pyrite FeS2 (Pa-3): theory against experiment

Transverse speed of sound
- experiment: 5.45 km/s (pyrite)
- calculated, DFT (PBE): 5.199 km/s
- calculated, r2SCAN+rVV10: 5.4 km/s
- calculated, vdW-DF2: 4.72 km/s
- calculated, rev-vdW-DF2: 5.25 km/s
- calculated, vdW-DF3-opt2: 5.27 km/s
- calculated, PET-MAD-S 1.6 (machine-learned potential): 4.948 km/s
- calculated, r2SCAN+D3: 5.42 km/s
- calculated, DFT (PBEsol): 5.369 km/s
- calculated, optB88-vdW: 5.16 km/s
- calculated, RPBE: 5.09 km/s
- calculated, rVV10: 5.05 km/s
- calculated, DFT (r2SCAN): 5.35 km/s
- calculated, DFT (LDA): 5.48 km/s
- calculated, vdW-DF-cx: 5.33 km/s

Volume
- experiment: 13.24 Å³/atom (diffraction)
- experiment: 13.25 Å³/atom (diffraction)
- calculated, PBEsol, at 300 K with vibrations, on the crystal relaxed again in that: 12.7 Å³/atom
- calculated, DFT (r2SCAN): 13.14 Å³/atom
- calculated, r2SCAN+D3: 12.94 Å³/atom
- calculated, r2SCANh: 13.23 Å³/atom
- calculated, PBEsol+U: 13.03 Å³/atom
- calculated, DFT (PBEsol): 12.61 Å³/atom
- calculated, PBE0: 13.3 Å³/atom
- calculated, DFT (PBE): 13.16 Å³/atom
- calculated, hybrid DFT (HSE06): 13.28 Å³/atom
- calculated, r2SCAN, at 300 K with vibrations: 13.28 Å³/atom
- calculated, PET-OMAD-S (machine-learned potential): 12.59 Å³/atom
- calculated, DFT (LDA): 12.31 Å³/atom
- calculated, r2SCAN+rVV10: 13.02 Å³/atom
- calculated, OFR2: 12.98 Å³/atom

C44
- experiment: 105.5 GPa (pyrite, single crystal, 298 K)
- calculated, DFT (PBE): 112 GPa
- calculated, revPBE+D3: 125 GPa
- calculated, BEEF-vdW: 106 GPa
- calculated, r2SCAN+rVV10: 124 GPa
- calculated, r2SCANh: 123 GPa
- calculated, PBE+D3: 121 GPa
- calculated, DFT (r2SCAN): 121 GPa
- calculated, DFT (PBEsol): 124.1 GPa
- calculated, PBE0: 120 GPa
- calculated, r2SCAN0: 119 GPa
- calculated, hybrid DFT (HSE06): 119 GPa
- calculated, vdW-DF: 97.11 GPa
- calculated, PET-OMAD-S (machine-learned potential): 103.9 GPa
- calculated, DFT (LDA): 133 GPa